Computed values

Within isotropic Eliashberg theory in PBEsol, LuRhH3 (Pm-3m, cubic) is found to have a superconducting temperature by isotropic Eliashberg theory of 5.0 K. Within isotropic Eliashberg theory in PBEsol, CaAu2 (Imma) is found to have a superconducting temperature by isotropic Eliashberg theory of 0.0 K. LuCoGa5 (P4/mmm, tetragonal) was studied in isotropic Eliashberg theory in PBEsol, where its superconducting temperature by isotropic Eliashberg theory equals 0.0 K. Within isotropic Eliashberg theory in PBEsol, rock-salt InAs (Fm-3m) is found to have a superconducting temperature by isotropic Eliashberg theory of 6.2 K. Within isotropic Eliashberg theory in PBEsol, ε-hafnium(II) hydride (I4/mmm, tetragonal) is found to have a superconducting temperature by isotropic Eliashberg theory of 0.0 K. Ti6CO2 (P-31m, trigonal) was studied in isotropic Eliashberg theory in PBEsol, where its superconducting temperature by isotropic Eliashberg theory equals 10.3 K. BaRhSb2 (Cmcm, orthorhombic) was studied in isotropic Eliashberg theory in PBEsol, where its superconducting temperature by isotropic Eliashberg theory equals 0.3 K. Within isotropic Eliashberg theory in PBEsol, CaRhH2 (P4/mmm, tetragonal) is found to have a superconducting temperature by isotropic Eliashberg theory of 0.0 K. BaLaSi4 (I-4m2, tetragonal) was studied in isotropic Eliashberg theory in PBEsol, where its superconducting temperature by isotropic Eliashberg theory equals 2.1 K. Na2SrZn (P4mm) was studied in isotropic Eliashberg theory in PBEsol, where its superconducting temperature by isotropic Eliashberg theory equals 0.0 K. Within isotropic Eliashberg theory in r2SCAN, Ti4NbN5 (I4/m, tetragonal) is found to have a superconducting temperature by isotropic Eliashberg theory of 14.4 K. Within isotropic Eliashberg theory in PBEsol, Pt3PbP (P4mm) is found to have a superconducting temperature by isotropic Eliashberg theory of 5.7 K. Within isotropic Eliashberg theory in PBEsol, Li2Ti4N5 (P-3m1, trigonal) is found to have a superconducting temperature by isotropic Eliashberg theory of 11.8 K. Li2ZnGe (P63/mmc, hexagonal) was studied in isotropic Eliashberg theory in PBEsol, where its superconducting temperature by isotropic Eliashberg theory equals 0.0 K. Within isotropic Eliashberg theory in PBEsol, Ba2Al2GeSi (P-6m2, hexagonal) is found to have a superconducting temperature by isotropic Eliashberg theory of 6.9 K. Within isotropic Eliashberg theory in PBEsol, PaPt3 (P63/mmc, hexagonal) is found to have a superconducting temperature by isotropic Eliashberg theory of 0.0 K. Within isotropic Eliashberg theory in PBEsol, LiScRuGe (F-43m) is found to have a superconducting temperature by isotropic Eliashberg theory of 3.5 K. ZrTiN (Imma, orthorhombic) was studied in isotropic Eliashberg theory in PBEsol, where its superconducting temperature by isotropic Eliashberg theory equals 0.0 K. CaIrSb (F-43m) was studied in isotropic Eliashberg theory in r2SCAN, where its superconducting temperature by isotropic Eliashberg theory equals 5.3 K. LaCu2 (P6/mmm, hexagonal) was studied in isotropic Eliashberg theory in PBEsol, where its superconducting temperature by isotropic Eliashberg theory equals 0.2 K. Tc2Pt (R-3m, rhombohedral) was studied in isotropic Eliashberg theory in PBEsol, where its superconducting temperature by isotropic Eliashberg theory equals 0.2 K. Within isotropic Eliashberg theory in PBEsol, LiRuGa2 (P4/mmm) is found to have a superconducting temperature by isotropic Eliashberg theory of 0.0 K. LiCePd6 (Fm-3m) was studied in isotropic Eliashberg theory in PBEsol, where its superconducting temperature by isotropic Eliashberg theory equals 0.0 K. Within isotropic Eliashberg theory in PBEsol, L12 ScGa3 (Pm-3m, cubic) is found to have a superconducting temperature by isotropic Eliashberg theory of 1.6 K. In experiments on ScGa3 (Pm-3m), the superconducting temperature is 2.1 K (give or take 0.2, by magnetisation, heat capacity and resistivity, on a single crystal).